With DFT-LDA, we obtain for Zn7Rh (Fm-3m) (using the RhPd7 cell parameters) a calculated band gap of 0.0 eV.
Calculations on CrP2 (P6_3/mmc) with PET-OMat-S (machine-learned potential) yield an elastic constant C44 of 108.5 GPa, a Poisson's ratio (Hill average) of 0.267, a longitudinal speed of sound in a polycrystal of 7.110 km/s, a transverse speed of sound in a polycrystal of 4.010 km/s and an elastic Debye temperature of 545.1 K.
With DFT (r2SCAN), we obtain for Pd8PtCa3 (R-3m) a formation energy of -0.6 eV/atom.
Calculations on SnAlFe (I4mm) (using the FeAlGe cell parameters) with DFT (PBEsol) yield a longitudinal speed of sound in a polycrystal of 6.477 km/s, a transverse speed of sound in a polycrystal of 3.147 km/s and an elastic Debye temperature of 449.2 K.
As measured, MoMnO4 (C2/m) has a refractive index of 2.11 (mean index, strongly birefringent). With DFT (r2SCAN), we obtain for wolframite-type MoMnO4 (remark: not the ground state) an onset of strong absorption (10 per μm) of 1.343 eV, a reflectance at 589 nm of 28.90 %, a refractive index at 589 nm of 2.709, an extinction coefficient at 589 nm of 1.218, a refractive index at 193 nm of 1.843 and an extinction coefficient at 193 nm of 1.336.
With rev-vdW-DF2, we obtain for As2S3 (P-1) (+1.5% uniaxial strain along [010], other dimensions held) an electron effective mass of 0.65 m_e.
Calculations on In4Ca3O9 (R32) with DFT (PBEsol) (remark: doubtful) yield a hole mass (harmonic mean over directions) of 1.616 m_e.
When C4H6N4O3S2 (P-1) at ambient pressure is measured, the volume is 10.81 Å³/atom (100 K, diffraction). With rVV10, we obtain for C4H6N4O3S2 (P-1) (1 GPa) a volume of 10 Å³/atom.
As measured, unstrained MgSiO3 (R-3) has a volume of 8.75 Å³/atom (diffraction). With hybrid DFT (HSE06), we obtain for akimotoite (MgSiO3) (R-3) (uniaxial strain ∥ [1-100]: -1.5%) a volume of 9 Å³/atom.
Calculations on VNaBr6 (F-43m) with hybrid DFT (HSE06) yield a calculated smallest direct gap of 1.181 eV and a median energy of the optical transitions of 3.433 eV.
Calculations on W5Ta (C2/m) with HSE12s yield a calculated band gap of 0.0 eV.
With r2SCAN+SOC, we obtain for Ti4C2SnPb (P2/m) a volume of 15 Å³/atom.
Calculations on MnBa2Se4 (Fmmm) (-3% strain along [100], no Poisson relaxation) with PET-OMat-S (machine-learned potential) (remark: not the ground state) yield an energy relative to the unstrained cell of 5.583 meV/atom and a uniaxial stress, positive in tension of -2.170 GPa.
With DFT (r2SCAN), we obtain for A-Ce2O3 ((11-20) plane strained biaxially by -4.5%) a density of states within about 0.2 eV of the Fermi level of 1.256 states/eV per atom, a spin polarisation near the Fermi level of 99.67 % and a largest spin moment on one atom of 0.926 μB.
As measured, unstrained CuTbAs2 (P4/nmm) has a volume of 18.83 Å³/atom (293 K, diffraction). With DFT (r2SCAN), we obtain for CuTbAs2 (P4/nmm) ((001) plane strained biaxially by -0.75%) a volume of 19 Å³/atom.
Calculations on Mo4N3 (C2/m) with PET-MAD-S 1.6 (machine-learned potential) yield a lowest optical phonon at the zone centre (negative if imaginary) of 153.9 cm⁻¹.
Calculations on Cu2MgSiS4 (I-42m) with PET-OMat-S (machine-learned potential) yield a formation energy of -0.7 eV/atom.
With r2SCAN+D4+SOC, we obtain for Al3BN2Sb2 (Pm) (remark: doubtful: it includes the strain energy of another functional's geometry) a formation energy of -0.3 eV/atom.
Calculations on Cu4Ni5Ir (P4/mmm) with PET-OMat-S (machine-learned potential) yield a formation energy of 0.0 eV/atom.
With Stillinger-Weber (force field), we obtain for Cd4ZnSeTe4 (Cm) a volume of 31 Å³/atom.
With HSE06+D3(BJ), we obtain for MgNSe3 (R-3) a calculated band gap of 0.0 eV.
With PET-OMat-S (machine-learned potential), we obtain for Zn4Au5Pd (Cmmm) a lowest optical phonon at the zone centre (negative if imaginary) of 49.76 cm⁻¹.
Calculations on CuZnHgBSe4 (I-4) (+1% uniaxial strain along [100]) with hybrid DFT (HSE06) yield an electron effective mass of 0.13 m_e.
Calculations on Al2Cr3B2 (Cmmm) with PET-OMat-S (machine-learned potential) (remark: not the ground state) yield a shear modulus (Hill average) of 123.7 GPa, a Young's modulus (Hill average) of 303.8 GPa, a Poisson's ratio (Hill average) of 0.228, a longitudinal speed of sound in a polycrystal of 8.288 km/s, a transverse speed of sound in a polycrystal of 4.919 km/s and an elastic Debye temperature of 734.9 K.